Calculated properties

* β-H2CdO2: PBE+D3(BJ) K_0 49 GPa; vs expt.: bulk modulus 37.6 GPa (powder, 300 K, X-ray diffraction in a diamond anvil cell)
* orthorhombic W2RuPt (Pmm2): r²SCAN K_0 322 GPa